First-principles data

BeOsPb (space group I4mm) was studied in DFT (PBEsol), where its mean atomic volume equals 15.6 Å3/atom.

TiPt4Al (space group Cmmm) (+3% biaxial strain in the (001) plane, other dimensions held) was studied in DFT (PBEsol), where its electronic density of states near the Fermi level (within about 0.2 eV) equals 0.449 states/eV per atom, its strain energy per atom equals 36.26 meV per atom and its half-trace of the in-plane stress tensor (compression negative) equals 11.98 GPa.

Within GW (G₀W₀@HSE06), Cd₂P₂O₇ (space group No. 12) is found to have a theoretical E_gap of 6.11 eV.

Within MACE-MPA-0 (machine-learned potential), Li₂Ba₂PAs (space group No. 187) is found to have a C44 of 26.52 GPa, an isotropic Poisson ratio (VRH) of 0.259, a polycrystalline P-wave velocity of 4.336 km s⁻¹, an isotropic aggregate V_S of 2.474 km s⁻¹ and a Θ_D (elastic) of 275.2 K.

C₂HgN₂Te₂ (space group No. 14) was studied in DFT-LDA, where its hole effective mass (harmonic mean over directions) equals 1.004 mₑ.

Within DFT (PBEsol), LuRhF₆ (space group No. 148) is found to have a C33 of 56.22 GPa, a C44 of 36.93 GPa, an isotropic Poisson ratio (VRH) of -0.027, a polycrystalline P-wave velocity of 2.756 km s⁻¹, an isotropic aggregate V_S of 1.974 km s⁻¹ and a Θ_D (elastic) of 258.2 K.

Within vdW-DF2, Zr₃PdPt₂Zn₃In₃ (space group No. 44) (at a pressure of 10 GPa) is found to have a mean atomic volume of 18.3 Å3/atom.

Within DFT-LDA, SrSnTeO6 (space group P312) (remark: doubtful: it includes the strain energy of another functional's geometry) is found to have a ΔE_f of -2.17 eV per atom.

Within r2SCAN meta-GGA, SrZrSe₂ (space group No. 194) is found to have a mass density of 5.679 g/cm³, a mean nearest-neighbor separation of 2.868 Å, a lattice parameter along the a axis of 3.891 Å, a c-axis lattice parameter of 15.02 Å and an average of the 6 shortest interatomic distances from the Sr site of 3.059 Å.

ZrSi₃C₄ (space group No. 38) was studied in HSE06 hybrid DFT, where its theoretical E_gap equals 1.75 eV.

Within r2SCAN meta-GGA, Y₂C₃N₆ (space group No. 12) (-3% isotropic strain within the (001) plane) is found to have a lowest zone-centre optic mode frequency (negative when imaginary) of 117.5 cm^-1.

TiNbCo₁₀ (space group No. 12) was studied in SevenNet-0 (machine-learned potential), where its compression modulus equals 179 GPa.

SrPdMnSiGe (space group No. 5) was studied in DFT (PBEsol), where its mean atomic volume equals 18.3 Å3/atom.

Within HSE06 hybrid DFT, Cd₄Zn₂Al (space group No. 139) (with the lattice vectors of Au₄Zn₂Al) is found to have an electronic density of states near the Fermi level (within about 0.2 eV) of 0.296 states/eV per atom.

Within BEEF-vdW, SrCdAl₄ (space group No. 65) is found to have an electronic density of states near the Fermi level (within about 0.4 eV) of 0.466 states/eV per atom.

CsYBiH (space group No. 156) was studied in r2SCAN meta-GGA (remark: doubtful), where its conduction-band effective mass equals 2.62 mₑ.

Within r2SCAN meta-GGA, CdGa₄Sb₄Te (space group No. 160) is found to have a hole effective mass (harmonic mean over directions) of 0.057 mₑ.

Within TASK, K₂CdSnCl₆ (space group No. 148) is found to have a conduction-band effective mass of 0.46 mₑ.

Li2SiSSe2 (space group Cmc21) was studied in r2SCAN meta-GGA, where its mean atomic volume equals 21.8 Å3/atom.

Within r2SCAN meta-GGA, FePt2Rh (space group I-4m2) (at 4 GPa) is found to have an electronic density of states near the Fermi level (within about 0.2 eV) of 0.951 states/eV per atom, a ⟨v_F⟩ of 2.943 10⁵ m/s, a spin polarisation in the vicinity of the Fermi level of 0.03 % and a maximum spin magnetic moment on a single atom of 3.403 Bohr magnetons.

WTiCN (space group No. 160) (at a pressure of 7.5 GPa) was studied in r2SCAN+SOC, where its electronic density of states near the Fermi level (within about 0.2 eV) equals 0.312 states/eV per atom.

Within r2SCAN meta-GGA, Bi₂O₂Te (space group No. 139) (+1% axial strain in the [001] direction) (remark: without LO-TO splitting) is found to have a highest optical phonon frequency at Γ of 394 cm^-1.

Li₂Ba₂SbBi (space group No. 187) was studied in optB88-vdW, where its compression modulus equals 31 GPa.

TiNb₄ (space group No. 69) was studied in HSE06 hybrid DFT, where its theoretical E_gap equals 0.00 eV.

In the lab, unstrained PtAl (cubic chiral B20 (FeSi type), P213) shows a band gap of 0 eV (metallic, no gap). FeSi-type PtAl (-1.6% isotropic strain within the (111) plane) was studied in HSE06 hybrid DFT, where its theoretical E_gap equals 0.00 eV.

TiSnS2Se2 (space group Pm) (at 2 GPa) was studied in HSE06+D3(BJ), where its electronic density of states near the Fermi level (within about 0.2 eV) equals 0.097 states/eV per atom.

Within PET-MAD-S 1.6 (machine-learned potential), CuBSSe (space group No. 24) is found to have a compression modulus of 100 GPa.

CaInGaTe2S2 (space group P1) was studied in DFT (PBEsol) (remark: doubtful), where its hole effective mass (harmonic mean over directions) equals 1.026 mₑ.

CsCl-type TiRu (-3% axial strain in the [111] direction) was studied in HSE06 hybrid DFT, where its electronic density of states near the Fermi level (within about 0.2 eV) equals 0.163 states/eV per atom, its ⟨v_F⟩ equals 8.383 10⁵ m/s, its strain energy per atom equals 12.50 meV per atom and its uniaxial stress σ (positive in tension) equals -9.749 GPa.

Within DFT (PBEsol), LaYH₄ (space group No. 129) (SL with (m, n) = (2, 2)) is found to have an electron-phonon resistivity at 300 K of 17.0 μΩ·cm.

Within DFT-LDA, SnGe2Si5 (space group Pmm2) (-2.4% biaxial strain in the (100) plane) is found to have a lowest zone-centre optic mode frequency (negative when imaginary) of 64.77 cm^-1.

Within PBEsol+SOC, LaS₂ (space group No. 12) is found to have a theoretical smallest direct gap of 2.296 eV.